LiNbRhTl [F-43m] was studied in GGA-PBEsol, where its elastic constant C44 equals 80.11 GPa, its Poisson's ratio (Hill average) equals 0.331, its longitudinal speed of sound in a polycrystal equals 4.601 km/s, its transverse speed of sound in a polycrystal equals 2.314 km/s and its elastic Debye temperature equals 307.9 K.
ordered Mg₀.₅Hg₀.₅S₀.₂₅Te₀.₇₅ [No. 156] was studied in GGA-PBEsol, where its elastic constant C44 equals 10.08 GPa, its Poisson's ratio (Hill average) equals 0.372, its longitudinal speed of sound in a polycrystal equals 3.150 km/s, its transverse speed of sound in a polycrystal equals 1.424 km/s and its elastic Debye temperature equals 151.6 K.
ordered Hf₀.₅Zr₀.₅GeAs [No. 99] was studied in PET-OMAD-S (machine-learned potential), where its elastic constant C44 equals 50.53 GPa, its Poisson's ratio (Hill average) equals 0.260, its longitudinal speed of sound in a polycrystal equals 4.863 km/s, its transverse speed of sound in a polycrystal equals 2.770 km/s and its elastic Debye temperature equals 348.3 K.
Within PET-MAD-S 1.6 (machine-learned potential), In2Ga2Al3As7 [R3m] is found to have an elastic constant C44 of 31.10 GPa, a Poisson's ratio (Hill average) of 0.264, a Vickers hardness (empirical estimate) of 5.281 GPa, a longitudinal speed of sound in a polycrystal of 4.801 km/s, a transverse speed of sound in a polycrystal of 2.719 km/s and an elastic Debye temperature of 310.2 K.
Within PET-OMat-S (machine-learned potential), Zr₃Rh₄Ni [No. 123] is found to have an elastic constant C44 of 53.69 GPa, a Poisson's ratio (Hill average) of 0.406, a longitudinal speed of sound in a polycrystal of 4.660 km/s, a transverse speed of sound in a polycrystal of 1.850 km/s and an elastic Debye temperature of 245.1 K.
Within SevenNet-l3i5 (machine-learned potential), SrMg₅Bi₄ [No. 164] is found to have an elastic constant C44 of 8.32 GPa, a Poisson's ratio (Hill average) of 0.412, a longitudinal speed of sound in a polycrystal of 2.787 km/s, a transverse speed of sound in a polycrystal of 1.076 km/s and an elastic Debye temperature of 115.7 K.
Ni₈AgSn₃ [No. 187] was studied in PET-OMat-S (machine-learned potential), where its elastic constant C44 equals 16.16 GPa, its Poisson's ratio (Hill average) equals 0.400, its longitudinal speed of sound in a polycrystal equals 4.533 km/s, its transverse speed of sound in a polycrystal equals 1.848 km/s and its elastic Debye temperature equals 259.9 K.
Cd₃BeSeTe₃ [No. 156] was studied in PET-OMat-S (machine-learned potential), where its elastic constant C44 equals 13.58 GPa, its Poisson's ratio (Hill average) equals 0.329, its longitudinal speed of sound in a polycrystal equals 3.359 km/s, its transverse speed of sound in a polycrystal equals 1.696 km/s and its elastic Debye temperature equals 179.8 K.
FeCoPd₅ [No. 160] was studied in EAM (force field), where its elastic constant C44 equals 49.02 GPa, its Poisson's ratio (Hill average) equals 0.364, its longitudinal speed of sound in a polycrystal equals 4.918 km/s, its transverse speed of sound in a polycrystal equals 2.275 km/s and its elastic Debye temperature equals 317.3 K.
Within SevenNet-l3i5 (machine-learned potential), magnesium titanium trioxide [No. 167] is found to have an elastic constant C44 of 89.35 GPa, a highest zone-centre vibration of the computed cell of 770.5 cm⁻¹, a Poisson's ratio (Hill average) of 0.298, a longitudinal speed of sound in a polycrystal of 8.938 km/s, a transverse speed of sound in a polycrystal of 4.798 km/s and an elastic Debye temperature of 728.5 K. Experimentally, MgTiO3 (R-3) has a Debye temperature of 687 K (from elastic constants, from the density and sound velocities measured by Liebermann). Experimentally, MgTiO3 (ilmenite structure, R-3) has a longitudinal speed of sound of 8.38 km/s (polycrystal) and a transverse speed of sound of 4.49 km/s (polycrystal).
Pd₅PbP [No. 123] was studied in PET-OMAD-S (machine-learned potential), where its elastic constant C44 equals 40.13 GPa, its Poisson's ratio (Hill average) equals 0.366, its longitudinal speed of sound in a polycrystal equals 4.347 km/s, its transverse speed of sound in a polycrystal equals 1.997 km/s and its elastic Debye temperature equals 267.4 K.
TaPd2In [P4/mmm] (on the lattice of ZrPd2In) was studied in GGA-PBEsol, where its elastic constant C44 equals 29.38 GPa.
Within MACE-MPA-0 (machine-learned potential), ZrPt7 [I4/mmm] is found to have an elastic constant C44 of 89.63 GPa, a Poisson's ratio (Hill average) of 0.351, a longitudinal speed of sound in a polycrystal of 4.205 km/s, a transverse speed of sound in a polycrystal of 2.017 km/s and an elastic Debye temperature of 267.1 K.
Within LDA, ordered NiIr₂Ga₀.₅Al₀.₅ [No. 123] (remark: doubtful) is found to have an elastic constant C44 of 180.3 GPa, a Poisson's ratio (Hill average) of 0.363, a longitudinal speed of sound in a polycrystal of 5.005 km/s, a transverse speed of sound in a polycrystal of 2.322 km/s and an elastic Debye temperature of 334.4 K.
Within GFN1-xTB (tight binding), ordered Ga₀.₇₅Al₀.₂₅P₀.₂₅As₀.₇₅ [No. 156] is found to have an elastic constant C44 of 25.67 GPa, a Poisson's ratio (Hill average) of 0.275, a Vickers hardness (empirical estimate) of 4.804 GPa, a longitudinal speed of sound in a polycrystal of 4.808 km/s, a transverse speed of sound in a polycrystal of 2.677 km/s and an elastic Debye temperature of 312.1 K.
Within MEAM (force field), Fe7Ni2 [P-3m1] is found to have an elastic constant C44 of 58.58 GPa, a Poisson's ratio (Hill average) of 0.327, a longitudinal speed of sound in a polycrystal of 5.727 km/s, a transverse speed of sound in a polycrystal of 2.905 km/s and an elastic Debye temperature of 427.3 K.
Within MACE-MPA-0 (machine-learned potential), MgSc₂CSn [No. 123] is found to have an elastic constant C44 of 73.51 GPa, a Poisson's ratio (Hill average) of 0.193, a longitudinal speed of sound in a polycrystal of 6.297 km/s, a transverse speed of sound in a polycrystal of 3.883 km/s and an elastic Debye temperature of 487.8 K.
VMo₅Si₂ [No. 115] was studied in MACE-MPA-0 (machine-learned potential), where its elastic constant C44 equals 107.3 GPa, its Poisson's ratio (Hill average) equals 0.302, its longitudinal speed of sound in a polycrystal equals 7.114 km/s, its transverse speed of sound in a polycrystal equals 3.790 km/s and its elastic Debye temperature equals 515.5 K.
Within SevenNet-l3i5 (machine-learned potential), Ag₃Cu₃Al [No. 160] is found to have an elastic constant C44 of 27.63 GPa, a Poisson's ratio (Hill average) of 0.370, a longitudinal speed of sound in a polycrystal of 4.072 km/s, a transverse speed of sound in a polycrystal of 1.852 km/s and an elastic Debye temperature of 251.4 K.
Within PET-OMat-S (machine-learned potential), YCo₂P₂ [No. 139] is found to have an elastic constant C44 of 108.3 GPa, a Poisson's ratio (Hill average) of 0.238, a longitudinal speed of sound in a polycrystal of 6.582 km/s, a transverse speed of sound in a polycrystal of 3.860 km/s and an elastic Debye temperature of 530.8 K.
Within EAM (force field), Co5Pd [P-3m1] is found to have an elastic constant C44 of 53.74 GPa, a Poisson's ratio (Hill average) of 0.351, a longitudinal speed of sound in a polycrystal of 5.250 km/s, a transverse speed of sound in a polycrystal of 2.514 km/s and an elastic Debye temperature of 368.4 K.
HgIn₄Bi₄Te [No. 160] was studied in MACE-MPA-0 (machine-learned potential), where its elastic constant C44 equals 10.78 GPa, its Poisson's ratio (Hill average) equals 0.338, its longitudinal speed of sound in a polycrystal equals 2.732 km/s, its transverse speed of sound in a polycrystal equals 1.353 km/s and its elastic Debye temperature equals 133.4 K.
TaFe₂ [No. 227] was studied in r²SCAN, where its elastic constant C44 equals 120.8 GPa, its largest spin moment on one atom equals 2.392 μB, its Poisson's ratio (Hill average) equals 0.282, its longitudinal speed of sound in a polycrystal equals 5.270 km/s, its transverse speed of sound in a polycrystal equals 2.905 km/s and its elastic Debye temperature equals 405.6 K.
Within GGA-PBEsol, ordered BaSrSi₀.₅Ge₀.₅ [No. 115] is found to have an elastic constant C44 of 8.91 GPa, a Poisson's ratio (Hill average) of 0.286, a longitudinal speed of sound in a polycrystal of 3.242 km/s, a transverse speed of sound in a polycrystal of 1.774 km/s and an elastic Debye temperature of 174.2 K.